{"compound": "monoclinic Ga3In3P2Sb4", "space_group": "Cm", "system": "biaxial ε_∥ = -3%, (001) plane", "method": "HSE06", "calculated band gap [eV]": 0.18}
{"compound": "cubic Fe7InN2", "space_group": "Fm-3m", "system": "biaxial ε_∥ = +0.75%, (001) plane", "method": "HISS", "calculated band gap [eV]": 0.00}
{"compound": "SrPb2Se3", "space_group": "Immm", "method": "DD-RSH-CAM", "calculated band gap [eV]": 1.85}
{"compound": "tetragonal UPd5Al2", "space_group": "I4/mmm", "system": "biaxial ε_∥ = +2.25%, (110) plane", "method": "HSE06", "calculated band gap [eV]": 0.00}
{"compound": "trigonal CuZnS2", "space_group": "P3m1", "method": "r2SCAN", "calculated band gap [eV]": 0.00}
{"compound": "triclinic Ba2MnN3", "space_group": "P-1", "method": "HSE06", "calculated band gap [eV]": 1.30}
{"compound": "tetragonal Pt5InAl4", "space_group": "P4/mmm", "method": "HSE06", "calculated band gap [eV]": 0.00}
{"compound": "trigonal CdZn5SSe5", "space_group": "P3m1", "method": "r²SCAN0", "calculated band gap [eV]": 3.31}
{"compound": "RbI", "space_group": "R3m", "method": "HISS", "calculated band gap [eV]": 5.04, "experimental value": "RbI (Fm-3m): optical gap 5.7 eV (lowest absorption peak)"}
{"compound": "triclinic CH8N4O4Te", "space_group": "P-1", "system": "biaxial ε_∥ = +2%, (100) plane", "method": "HSE06+D3(BJ)", "calculated band gap [eV]": 4.49}
{"compound": "monoclinic Ge3Si2C", "space_group": "Cm", "method": "HSE06", "calculated band gap [eV]": 0.00}
{"compound": "monoclinic InGa2AlAs4", "space_group": "Pm", "system": "uniaxial strain ∥ [100]: +0.75%", "method": "PBE0@PBE", "calculated band gap [eV]": 1.56}